Calculated properties

According to DFT-r2SCAN, YNbCo4Sn2 [P4/mmm] has a V/N of 15.6 Å³/atom.

According to DFT-r2SCAN, MoHgMgO4 [F-43m, no. 216] has a V/N of 22.4 Å³/atom.

According to DFT-HSE06, TiLuCsO4 [P4/nmm, no. 129] has a V/N of 15.8 Å³/atom.

At the DFT-PBE level, ZrFe3Sr4O12 [Im-3, no. 204] shows a V/N of 12.4 Å³/atom.

At the r²SCANh level, ZnLiKCl4 [P2, no. 3] shows a V/N of 26.4 Å³/atom.

At the DFT-PBE level, La3O2S2 [R-3m, no. 166] shows a V/N of 21.6 Å³/atom.

At the r²SCAN+U level, LiFe2F6 [P42nm] shows a V/N of 11.2 Å³/atom. Experiment gives it a volume of 11.34 Å³/atom (diffraction).

According to r²SCAN+U, Mn3BaO4 [P6_3mc, no. 186] has a V/N of 15.7 Å³/atom.

According to DFT-PBEsol, AuRbBr4 [P2_1/c, no. 14] has a V/N of 33.2 Å³/atom. Measurements on it find a volume of 33.87 Å³/atom (diffraction).

At the r²SCAN+rVV10 level, V2O5H2 [C2/m, no. 12] shows a V/N of 9.4 Å³/atom.

According to DFT-r2SCAN, Hf3Zr2Sn3B [P63/mcm] has a V/N of 20.0 Å³/atom.

At the DFT-r2SCAN level, Cu2PbS2 [I4/mmm, no. 139] shows a V/N of 17.9 Å³/atom.

At the DFT-HSE06 level, ordered Cs0.5Li0.5I [P4/nmm, no. 129] shows a V/N of 42.6 Å³/atom.

According to r²SCAN+U+rVV10, Co2Cl5 [C2/m, no. 12] has a V/N of 20.9 Å³/atom.

According to DFT-PBE, Sr2TlI5 [Cc, no. 9] has a V/N of 50.2 Å³/atom.

According to DFT-r2SCAN, PbIrZr6 [Pm-3, no. 200] has a V/N of 21.2 Å³/atom.

According to HSEsol, Si2P2S [Cc, no. 9] has a V/N of 19.6 Å³/atom.

According to r²SCAN+rVV10, ordered LaBr0.5Cl2.5 [Pm, no. 6] has a V/N of 27.1 Å³/atom.

According to r²SCAN+rVV10, Bi2RbIF6 [C2, no. 5] has a V/N of 18.8 Å³/atom.

At the DFT-PBE level, ScEu2O3Cl [P4/nmm, no. 129] shows a V/N of 16.8 Å³/atom.

At the r²SCAN+rVV10 level, K2S2O7 [C2] shows a V/N of 15.9 Å³/atom. Experiment gives K2S2O7 (C2/c) a volume of 14.95 Å³/atom (diffraction).

At the r²SCAN+rVV10 level, TaCs3Te4 [I-43m, no. 217] shows a V/N of 46.8 Å³/atom.

At the DFT-r2SCAN level, CuLi2O2 [C2/m, no. 12] shows a V/N of 9.1 Å³/atom. In experiments on CuLi2O2 (Immm), the volume is 9.85 Å³/atom (diffraction).

According to r²SCAN+rVV10, SiNHCl7 [P1, no. 1] has a V/N of 26.0 Å³/atom.

According to r²SCAN+D3, Sb6O13 [Cm, no. 8] has a V/N of 14.6 Å³/atom.

According to DFT-PBEsol, AuAgLa [Pnma, no. 62] has a V/N of 23.2 Å³/atom.

At the DFT-HSE06 level, PbFeO(BO3) [Pnma] shows a V/N of 13.4 Å³/atom. Measurements on it find a volume of 12.43 Å³/atom (diffraction).

At the DFT-r2SCAN level, Fe4Pt [I4/m] shows a V/N of 12.6 Å³/atom.

At the r²SCAN+rVV10 level, ordered ZrI0.5Br1.5 [Pm, no. 6] shows a V/N of 27.1 Å³/atom.

At the DFT-r2SCAN level, SnNa2SeS2 [Cc, no. 9] shows a V/N of 25.9 Å³/atom.

According to DFT-r2SCAN, TcWK2O6 [R-3m, no. 166] has a V/N of 12.2 Å³/atom.

At the DFT-r2SCAN level, CoNa4O4 [P-1, no. 2] shows a V/N of 13.5 Å³/atom.